{"compound": "ordered LiSn0.5Si0.5S2", "space_group": "I-42m, no. 121", "method": "r2SCAN+rVV10", "atomic volume [Å^3/atom]": 19.6}
{"compound": "Pd3MnO6", "space_group": "Cmmm, no. 65", "system": "temperature: 300, mass of: O, mass: 32.0", "method": "Boltzmann equation in r2SCAN+U, with O's mass set to 32", "r2SCAN+U BTE mode-averaged phonon linewidth normalized by frequency at 300 K with mass substitution on one element [%]": 0.91, "coherence fraction κC/κL at 300 K (r2SCAN+U, BTE, one element's mass changed) [%]": 1.67, "relative contribution of four-phonon processes to the scattering of heat-carrying modes at 300 K, from the r²SCAN+U Boltzmann transport equation with the atomic mass of one element modified [%]": 7.5, "mean free path Λ50 at which the normalised cumulative κ_lat reaches 0.5 (r²SCAN+U BTE, one element's mass modified, T = 300 K) [nm]": 59.5}
{"compound": "five-layer Aurivillius Ti5Bi4Sr2O18", "space_group": "Aea2, no. 41", "system": "(151) surface plane", "method": "r²SCAN", "specific surface energy [J/m2]": 1.08}
{"compound": "Sc2NaS3", "space_group": "C2/m, no. 12", "method": "r²SCAN", "density [g cm⁻³]": 3.09, "energy relative to competing phases [meV atom⁻¹]": 16, "cohesive energy Ec [eV/atom]": 5.03, "Fermi-level density of states [per eV per atom]": 0.41}
{"compound": "Zn2MgSe3", "space_group": "Cmc21, no. 36", "system": "temperature: 900, bands: hse06, carriers: electrons, doping: 19", "method": "AMSET without the carriers' screening of phonons (r2SCAN's bands fitted to HSE06's, with spin-orbit coupling)", "thermoelectric power from AMSET for 10¹⁹ electrons/cm³ at 900 K [μV/K]": -219, "maximum n-type power factor at 900 K (AMSET) [μW/(cm K²)]": 4.6, "maximum n-type power factor along the best axis at 900 K (AMSET) [μW/(cm K²)]": 5.0, "AMSET peak σS² along the most favourable axis divided by σS² along the least favourable axis at equal n-type doping and 900 K": 1.1, "maximum n-type thermoelectric figure of merit at 900 K for an assumed κL": 0.32}
{"compound": "VGa3O7", "space_group": "R3m, no. 160", "method": "an optimally tuned hybrid (PBE-based, with a spin-orbit correction)", "theoretical difference between the minimum direct gap and the fundamental gap with the optimally tuned hybrid functional [eV]": 0.02}
{"compound": "Nb5Ge3C", "space_group": "P63/mcm, no. 193", "system": "(10-11) surface plane", "method": "r²SCAN", "specific surface energy [J/m2]": 2.13}
{"compound": "LiNbO2", "space_group": "P63/mmc", "method": "HSE06, on the structure from r2SCANh, of the electrons alone, at long wavelengths", "n (HSE06)": 2.850, "birefringence at the HSE06 level": 1.344}
{"compound": "Zn2AgBO4", "space_group": "I-42m, no. 121", "method": "r²SCAN", "heat of formation [eV/atom]": -1.63}
{"compound": "GaSb2Te4", "space_group": "R-3m, no. 166", "method": "r2SCAN+rVV10", "density [g cm⁻³]": 6.45, "energy relative to competing phases [meV atom⁻¹]": 76, "cohesive energy Ec [eV/atom]": 2.80, "Fermi-level density of states [per eV per atom]": 0.45}
{"compound": "AuLaO2", "space_group": "R-3m, no. 166", "method": "HSE06", "lattice thermal conductivity κa at 300 K (Boltzmann transport, HSE06 hybrid functional) [W/(m·K)]": 8.02, "bb component of the lattice thermal conductivity tensor at 300 K (BTE with HSE06 force constants) [W/(m·K)]": 8.02, "κL,c (300 K, BTE, HSE06) [W/(m·K)]": 11.58, "phonon mean free path at 50% cumulative lattice thermal conductivity at 300 K (BTE, HSE06) [nm]": 61.5, "HSE06-BTE average κ_lat at 300 K with no isotope scattering [W/(m·K)]": 9.21, "relative contribution of four-phonon processes to the scattering of heat-carrying modes at 300 K, from the Boltzmann transport equation with HSE06 [%]": 15.5}
{"compound": "ordered ZrSn0.125Si0.875", "space_group": "P-1, no. 2", "method": "r2SCAN, at 300 K with vibrations", "r2SCAN volume at 300 K including vibrational effects [Å^3/atom]": 18.50}
{"compound": "RaTaSe3", "space_group": "P63/mmc", "method": "r2SCAN+rVV10", "degree of current spin polarization (negative when minority-spin dominated) [%]": 0.00, "RMS Fermi velocity vF,rms [10⁵ m/s]": 3.99, "smallest principal plasma frequency [eV]": 1.34, "ρλ figure of merit [10⁻¹⁶ Ω m²]": 54.3, "ρ × λ (best axis) [10⁻¹⁶ Ω m²]": 30.4, "resistivity × electron MFP, worst axis [10⁻¹⁶ Ω m²]": 89.5}
{"compound": "Ga2CuAsTe2", "space_group": "I-4m2, no. 119", "system": "(116) surface plane", "method": "r2SCAN+rVV10", "specific surface energy [J/m2]": 0.59}
{"compound": "GaLaTe2", "space_group": "P21/m, no. 11", "method": "perturbation theory (r2SCAN)", "AMSET input high-frequency relative permittivity": 13.6}
{"compound": "SnMg3Y4", "space_group": "R-3m, no. 166", "method": "r²SCAN", "theoretical band gap [eV]": 0.00}
{"compound": "TiGe2O6", "space_group": "P42/mnm, no. 136", "system": "temperature: 900, bands: hse06, carriers: holes, doping: 19", "method": "AMSET without the carriers' screening of phonons (r2SCAN's bands fitted to HSE06's, with spin-orbit coupling)", "Seebeck coefficient calculated with AMSET at 900 K and a hole concentration of 10¹⁹ cm⁻³ [μV/K]": 453, "maximum p-type power factor at 900 K from AMSET [μW/(cm K²)]": 2.5, "peak thermoelectric power factor (PF) for holes along the most favorable axis calculated with AMSET at 900 K [μW/(cm K²)]": 2.7, "AMSET p-type PF_best/PF_worst at 900 K and the optimal doping for the best axis": 1.5, "dimensionless figure of merit at 900 K, optimized over hole concentration, for an assumed phonon thermal conductivity": 0.19}
{"compound": "VTiLiO4", "space_group": "Imma, no. 74", "method": "r2SCAN+U", "incompressibility [GPa]": 130}
{"compound": "Sc2CO", "space_group": "R-3m, no. 166", "method": "r2SCAN with spin-orbit coupling", "E_inv (r2SCAN, negative for inverted bands) [eV]": 0.47}
{"compound": "MnCo4S8", "space_group": "F-43m, no. 216", "system": "temperature: 300", "method": "r²SCAN", "τ_4ph⁻¹/τ_tot⁻¹ for heat-carrying modes (r2SCAN-BTE, T = 300 K) [%]": 4.0, "phonon mean free path at which the normalized cumulative κL reaches 0.5 (BTE with r2SCAN, T = 300 K) [nm]": 96.5}
{"compound": "Mg5BaAs4", "space_group": "P-3m1, no. 164", "method": "r²SCAN", "incompressibility [GPa]": 54}
{"compound": "NbThSi3", "space_group": "P63/mmc, no. 194", "system": "(10-10) surface plane", "method": "r²SCAN", "electron work function [eV]": 4.18}
{"compound": "PbZr3N", "space_group": "Cmcm, no. 63", "system": "(131) surface plane", "method": "r²SCAN", "electron work function [eV]": 3.74}
{"compound": "K3Ta3O12B2", "space_group": "P-62m, no. 189", "method": "r2SCANh", "theoretical band gap [eV]": 4.09, "measured": "band gap 4.2 eV (powder)"}
{"compound": "Y5SbSe4", "space_group": "Immm, no. 71", "method": "r2SCAN+rVV10, with independent particles", "film extinction coefficient at 365 nm": 1.04, "refractive index n of the film at 365 nm": 2.27}
{"compound": "Y4Ge3", "space_group": "I-43d, no. 220", "method": "r²SCAN", "heat of formation [eV/atom]": -1.01}
{"compound": "AlNi3O6", "space_group": "P-3m1, no. 164", "method": "r2SCAN+U", "remark": "the magnetic order is undecided", "largest atomic magnetic moment [Bohr magnetons]": 1.67, "magnetization [T]": 0.35, "abs(P(EF)) [%]": 100, "E(lowest non-FM order) − E(FM) [meV per magnetic atom]": 6}
{"compound": "Al5Ag5Sr2", "space_group": "Pmmm, no. 47", "method": "r²SCAN", "heat of formation [eV/atom]": -0.28}
{"compound": "ZrCaGeO5", "space_group": "P-1, no. 2", "method": "Boltzmann equation in the hybrid HSE06", "fractional contribution of the wave-like channel to κph at T = 300 K (BTE, HSE06 force constants) [%]": 26.44, "ratio of maximum to minimum directional lattice thermal conductivity at 300 K from the Boltzmann transport equation with HSE06": 1.29, "lattice thermal conductivity along the least conductive direction at 300 K (BTE, HSE06) [W/(m·K)]": 1.97, "mean relative phonon linewidth at 300 K (HSE06) [%]": 4.6, "mean phonon thermal conductivity at 300 K from Boltzmann transport with the HSE06 hybrid functional [W/(m·K)]": 2.30}
{"compound": "Hf5LuSi4", "space_group": "Amm2, no. 38", "method": "r²SCAN", "atomic volume [Å^3/atom]": 18.5}
{"compound": "Zr3TlN2", "space_group": "P63/mmc, no. 194", "method": "r²SCAN", "incompressibility [GPa]": 166}
{"compound": "Li8PdO6", "space_group": "R-3", "method": "HSE06", "theoretical smallest direct band-gap energy Eg,dir [eV]": 3.51, "theoretical electronic band gap Eg with SOC included [eV]": 3.52}